DFT results

| formula | space group | method | remark | heat of formation [eV/atom] | experiment |
|---|---|---|---|---|---|
| tetragonal ZrGe2 | P4/nmm | DFT-r2SCAN | - | -0.39 | - |
| tetragonal Pb2HfTiO6 | P4/mmm | WC | - | -2.42 | - |
| Sr4IrAg3 | R-3m | DFT-r2SCAN | - | -0.20 | - |
| trigonal BaFeRhO6 | P312 | DFT-r2SCAN | doubtful | -1.51 | - |
| orthorhombic CsK3S2 | Ibam | DFT (LDA) | doubtful: it includes the strain energy of another functional's geometry | -1.15 | - |
| cubic NbCoSi | F-43m | SevenNet-l3i5 (machine-learned potential) | - | -0.50 | - |
| orthorhombic MgCdZnHgTe4 | Pmm2 | AM05 | - | -0.44 | - |
| tetragonal BaSrCaFeO6 | P4/nmm | DFT-HSE06 | doubtful: it includes the strain energy of another functional's geometry | -2.05 | - |
| In4Bi3PS4 | Cm | DFT-PBEsol | - | -0.29 | - |
| ScWB2 | Amm2 | DFT-r2SCAN | - | -0.57 | - |
| orthorhombic TiAg6Al | Pmm2 | vdW-DF-C09 | - | 0.00 | - |
| monoclinic Ca2Ge3O8 | C2/m | DFT-HSE06 | - | -2.27 | - |
| orthorhombic MoPt3 | Pmmm | MACE-MPA-0 (machine-learned potential) | - | -0.26 | - |
| 1T-GeS2 | P-3m1 | r2SCAN-L | doubtful: it includes the strain energy of another functional's geometry | -0.27 | GeS2 (P21/c): formation enthalpy = -125 kJ/mol (at 298 K, by fluorine bomb calorimetry) |
| tetragonal La5As4Bi | I4/mmm | AM05 | doubtful: it includes the strain energy of another functional's geometry | -1.38 | - |
| tetragonal Ca3Sc2O7 | I4/mmm | MACE-MPA-0 (machine-learned potential) | - | -2.87 | - |
| Ba2RuFeSe6 | Fm-3m | DFT-r2SCAN | doubtful | -0.94 | - |
| orthorhombic BiAlO3 | Pcca | MS1 | - | -2.15 | - |
| tetragonal TaTiCo6 | I4mm | vdW-DF | doubtful: it includes the strain energy of another functional's geometry | -0.17 | - |
| monoclinic CdRh2Se4 | C2/m | DFT-PBEsol | - | -0.39 | - |
| orthorhombic Cu2ZnPbS2Se2 | Fmm2 | BEEF-vdW | - | -0.37 | - |
| tetragonal WCrSe6 | P4/nmm | LAK | doubtful: it includes the strain energy of another functional's geometry | 0.28 | - |
| tetragonal SrMgCdSi2 | P42/mmc | TM | - | -0.32 | - |
| orthorhombic Hf2VMoN2 | Amm2 | DFT-HSE06 | - | -0.93 | - |
| trigonal Ti2WMoCo8 | P3m1 | optB88-vdW | doubtful: it includes the strain energy of another functional's geometry | -0.16 | - |
| Ru5Co7 | P3m1 | DFT-PBEsol | - | 0.13 | - |
| orthorhombic BaSBr | Immm | r2SCAN+D4 | doubtful: it includes the strain energy of another functional's geometry | -2.21 | - |
| orthorhombic La4NbSe2S | Fmmm | DFT-r2SCAN | - | -1.38 | - |
| tetragonal BaZrPb2O6 | P4mm | WC | doubtful: it includes the strain energy of another functional's geometry | -2.13 | - |
| La2PdMgSb2O2 | P-4m2 | DFT-PBEsol | - | -1.91 | - |
| cubic Cd2Si | Fm-3m | TM | - | 0.23 | - |
| triclinic AlPSSe3 | P1 | RPA@r2SCAN | - | -0.57 | - |